Computed values

NbNiAs$_2$ (space group Pnma) by r2SCAN meta-GGA => E$_{form}$ -0.4 eV atom⁻¹
potassium pentazolate (KN$_5$) (space group Cmcm) by r2SCAN meta-GGA => E$_{form}$ 0.0 eV atom⁻¹
MnCoPtAl (space group P4/nmm) by r2SCAN meta-GGA => average volume per atom 13 Å3/atom
Sr2Mg2Mn2Ge3 (space group I4mm) by a study of an altermagnet's splitting in HSE06 (with r²SCAN's k-mesh correction) (remark: from a coarse k-mesh) => average altermagnetic spin splitting (HSE06) 0.081 eV
1T-PtS2 (space group P-3m1) by r²SCAN+rVV10 => D$_{calc}$ 7.68 g/cm3, energy above the convex hull of competing phases -99 meV per atom, cohesive energy E$_c$ 4.54 eV atom⁻¹ [measured: density = 7.66 g/cm³ (298 K), cohesive energy = 4.25 eV per atom (heats of formation)]
ScAuSi (space group P-6m2) by r2SCAN meta-GGA => E$_{form}$ -0.8 eV atom⁻¹
SrCaGe (space group Pnma), temperature: 900, doping: 20 by r2SCAN meta-GGA => n-type conductivity mass at 900 K and a doping level of 10²⁰ cm⁻³ 0.49 m_e, n-type N$_v$*K* at 900 K and a carrier density of 10²⁰ cm⁻³ 1.4, peak thermoelectric power factor (PF) for electrons along the most favorable axis at 900 K with a constant relaxation time of 10 fs 46.9 μW/(cm K²), transport effective mass of holes for p = 10²⁰ cm⁻³ at 900 K 1.64 m_e, p-type N$_v$*K* at 900 K and a carrier density of 10²⁰ cm⁻³ 1.3, (S²σ)_max for hole doping along the highest-PF axis (CRTA, τ = 10 fs, T = 900 K) 54.5 μW/(cm K²)
Au$_2$O(BO$_3$) (space group C2/m) by r²SCAN+rVV10 => D$_{calc}$ 6.71 g/cm3, energy above the convex hull of competing phases 152 meV per atom, cohesive energy E$_c$ 4.49 eV atom⁻¹
zb-manganese arsenide by r2SCAN meta-GGA => average volume per atom 23 Å3/atom [measured: MnAs (Pnma): volume = 16.73 Å³/atom (diffraction)]
CsAg$_3$S$_2$ (space group C2/m) by DD-RSH-CAM with spin-orbit coupling => calculated lowest direct band-to-band transition energy minus band gap in DD-RSH-CAM 0.00 eV
BaNi$_2$Ge$_2$ (space group C2/m) by PBEsol, fully quasi-harmonic => PBEsol orientation-averaged coefficient of linear thermal expansion α at room temperature in the full quasiharmonic approximation 14.4 ppm/K
(PHI$_3$)(PO$_2$I$_2$) (space group P1) by optB86b-vdW => calculated bandgap 1.6 eV
Rb$_2$LuCl$_5$ (space group C2/m) by GGA-PBE => total magnetic moment per atom 0.0 μ_B/atom
FeSb2O6 (space group Immm) by r²SCAN+U => shear modulus 104.6 GPa, Young's modulus (Y) 263 GPa
Cs$_2$NiPdCl$_6$ (space group Fm-3m) by r²SCAN+U+rVV10 => total magnetic moment per atom 0.0 μ_B/atom
potassium perchlorate (KClO$_4$) (space group P6$_2$22) by r2SCAN meta-GGA => optical dielectric constant calculated with r2SCAN 1.86
KNiFeF$_6$ (space group Pmmm), double counting: following, kelvin: 600 by PBEsol+DMFT at 600 K => share of the density of states projected onto magnetic ions at the poorer gap edge in dynamical mean-field theory (0 if there is no gap or a wide band sets it) 29 %
CsCl-type LaHg by GGA-PBEsol (remark: the magnetic order is undecided) => max. atomic moment 0.13 Bohr magnetons, magnetization 0.06 T, absolute value of the spin polarization at E$_F$ 17 %, energetic preference for ferromagnetism over the lowest-lying alternative ordering 3 meV per magnetic atom
Ba$_2$Sr$_3$O$_5$ (space group I4/mmm) by a learned potential, harmonic, on a structure that the potential relaxed and DFT didn't => lowest zone-center optical phonon frequency (MLIP, imaginary shown as negative) 57 cm-1, highest Γ-point phonon frequency without LO-TO splitting (machine-learning potential) 447 cm-1, lowest phonon frequency at cell-doubling wavevectors from a machine-learning potential (negative if imaginary) 32 cm-1, largest imaginary phonon frequency from a machine-learning potential (given as negative, 0 if none) 0 cm-1, maximum phonon frequency (machine-learning potential) 505 cm-1, average vibrational frequency calculated with a machine-learned force field 201 cm-1
ErNiB$_2$ (space group Pnma) by GGA-PBE => average volume per atom 12 Å3/atom
KSbSe$_2$ (space group C2/c) by r2SCAN meta-GGA => E$_{form}$ -0.8 eV atom⁻¹
Mg3FeH6 (space group Cmcm) by r2SCAN meta-GGA => D$_{calc}$ 2.64 g/cm3, energy above the convex hull of competing phases 32 meV per atom, cohesive energy E$_c$ 2.64 eV atom⁻¹
Li$_3$Mn$_2$O$_5$ (space group P-1), gap: HSE06, wavelength: 589, thickness: 500 by r²SCAN+U with independent particles and HSE06's gap => ion-clamped dielectric constant within the independent-particle approximation (IPA) 5.20
TiMnPd2 (space group P4/mmm) by r2SCAN meta-GGA => average volume per atom 15 Å3/atom
Eu3Pb (space group Pm-3m) by r2SCAN meta-GGA => D$_{calc}$ 8.34 g/cm3, energy above the convex hull of competing phases 34 meV per atom, cohesive energy E$_c$ 2.82 eV atom⁻¹, DOS at E$_F$ 0.60 per eV per atom
perovskite TlCrO$_3$ by r²SCAN+U => D$_{calc}$ 9.11 g/cm3, energy above the convex hull of competing phases 50 meV per atom
AgFeF$_4$ (space group R-3) by r2SCAN meta-GGA => average volume per atom 14 Å3/atom
Li$_2$MgHfO$_4$ (space group I-4m2) by r²SCANh => E$_{form}$ -3.0 eV atom⁻¹
LiCr(CN$_2$)$_2$ (space group Pnnm) by GGA-PBE => average volume per atom 10 Å3/atom
Ba$_2$Ac$_4$CoIn$_2$ (space group Immm) by r2SCAN meta-GGA => calculated bandgap 0.0 eV
lithium hexafluoroplumbate (Li$_2$PbF$_6$) (space group Fddd) by r2SCAN meta-GGA => total magnetic moment per atom 0.0 μ_B/atom
LiCrTcO4 (space group Imm2) by r²SCAN+U => average volume per atom 10 Å3/atom